Simulation summary

rhombohedral C2MoTa (#166) (at p = 6 GPa) was studied in WC, where its density of states within about 0.2 eV of the Fermi energy equals 0.437 states/eV per atom and its mean Fermi velocity ⟨v_F⟩ equals 5.789 10⁵ m/s.
Within MACE-MPA-0 (machine-learned potential), rhombohedral Pb2Rh3S2 (#166) (ε_biax = +2% in the (0001) plane) is found to have a strain energy of 7.350 meV per atom and an average in-plane normal stress (+ tensile, − compressive) of 2.847 GPa.
Within PET-MAD-S 1.6 (machine-learned potential), orthorhombic CMoNNb (#25) is found to have a polycrystalline shear modulus in the Voigt-Reuss-Hill approximation of 175.0 GPa, a Hill Young's modulus E_H of 430.7 GPa, a Poisson's ratio (Voigt–Reuss–Hill average) of 0.231, a polycrystalline longitudinal elastic wave velocity v_l of 7.766 km/s, a polycrystalline shear wave velocity of 4.596 km/s and a Θ_D (elastic) of 686.4 K.
orthorhombic TiOCl (titanium(III) oxychloride) (#59) (ε_biax = -3% in the (001) plane) was studied in r²SCAN+D3(BJ), where its density of states within about 0.2 eV of the Fermi energy equals 0.519 states/eV per atom and its average in-plane normal stress (+ tensile, − compressive) equals -5.348 GPa.
A freestanding sheet of Hf3Se8Zr (uniaxial ε = +3% along the shortest lattice translation) was studied in r2SCAN, where its hole effective mass (harmonic mean over directions) equals 0.200 m_e.
Within PBEsol, monoclinic AlGa3N4 (#6) is found to have a theoretical direct band gap of 2.359 eV. As measured, AlGa3N4 (alloy, P63mc) has a band gap of 3.95 eV (film, 106 nm, 300 K, spectroscopic ellipsometry).
rhombohedral SeSnTeZn (#160) was studied in PET-OMAD-S (machine-learned potential), where its C44 equals 20.97 GPa, its Poisson's ratio (Voigt–Reuss–Hill average) equals 0.324, its polycrystalline longitudinal elastic wave velocity v_l equals 3.351 km/s, its polycrystalline shear wave velocity equals 1.711 km/s and its Θ_D (elastic) equals 197.1 K.
Within PBEsol, B2 WMo (Pm-3m) (-3% uniaxial strain along [111]) (remark: without LO-TO splitting) is found to have a highest phonon wavenumber at q = 0 (without LO–TO splitting) of 211 cm^-1.
tetragonal calcium titanate perovskite was studied in WC, where its cell volume per atom equals 11.1 Å³ per atom. As measured, it has a volume of 11.76 Å³/atom (298 K, diffraction).
monoclinic GeSi7TaW3 (#8) (+4.5% [010] uniaxial strain) was studied in r2SCAN, where its strain energy equals 23.89 meV per atom and its uniaxial normal stress (compression negative) equals 12.80 GPa.
rhombohedral Bi8Te9 (#166) (ε_biax = -2% in the (0001) plane) was studied in r²SCAN+D3(BJ) (remark: doubtful: the gap is so narrow that the bands may be crossed or inverted), where its theoretical direct band gap equals 0.094 eV.
Li2CdZnP2 (R3m) (-3% uniaxial strain along [1-100]) was studied in PBE+D3, where its hole effective mass (harmonic mean over directions) equals 0.216 m_e.
Within PET-OMAD-S+D3(BJ) (machine-learned potential), rhombohedral Al4As3Sb (#160) (ε_biax = +2.4% in the (10-10) plane) is found to have a strain energy of 10.19 meV per atom and an average in-plane normal stress (+ tensile, − compressive) of 2.842 GPa.
Within PBE, cubic FeSe4Ta4Te4 (#216) (remark: not the ground state) is found to have a maximum atom-resolved spin moment of 3.033 Bohr magnetons.
Within PBE0@PBE, a sheet of Mo4S3O5 is found to have a theoretical direct band gap of 3.204 eV.
Within r2SCAN, tetragonal CoGeRuSi (#99) (-3% biaxial strain parallel to (110), zero out-of-plane strain) is found to have a density of states within about 0.2 eV of the Fermi energy of 0.534 states/eV per atom, a mean Fermi velocity ⟨v_F⟩ of 2.880 10⁵ m/s, a strain energy of 40.48 meV per atom and an average in-plane normal stress (+ tensile, − compressive) of -18.36 GPa.
monoclinic MoNbS8Ti2 (#12) (ε_biax = +0.5% in the (100) plane) was studied in PBEsol, where its cell volume per atom equals 18.2 Å³ per atom.
hexagonal GeO2 (germania) (#182) was studied in PBE, where its cell volume per atom equals 18.2 Å³ per atom. Experimentally, GeO2 (P42/mnm) has a volume of 9.20 Å³/atom (diffraction).
A freestanding sheet of Pt4S5SeTe2 (lattice parameters set to Sn4S5Te2Se values) was studied in PBE (remark: doubtful), where its ionization potential (IP) equals 5.26 eV.
cubic CuPt7 (#225) was studied in PET-OMat-S (machine-learned potential), where its bulk modulus equals 216 GPa.
A freestanding sheet of AlGa5Se6 (biaxially strained in plane by -1.5%) was studied in PBEsol (remark: doubtful), where its EA equals 3.67 eV.
Within PBE, tetragonal GeN8Si5 (#82) (ε_biax = +2% in the (110) plane) is found to have an average in-plane normal stress (+ tensile, − compressive) of 9.747 GPa.
Within PBE, CaPd2As2 (I4/mmm) is found to have a unit-cell parameter a of 4.359 angstrom, a lattice parameter c of 10.24 angstrom, a crystallographic density D_x of 6.873 g/cm³ and a ⟨d_NN⟩ of 2.680 angstrom. In experiments on it, a = 4.282, c = 10.088 Å (ThCr2Si2-type, collapsed tetragonal, powder XRD).
Within PET-OMAD-S+D3(BJ) (machine-learned potential), paraguanajuatite (bismuth(III) selenide) is found to have a cell volume per atom of 26.6 Å³ per atom. In the lab, Bi2Se3 (R-3m) shows a volume of 28.38 Å³/atom (diffraction).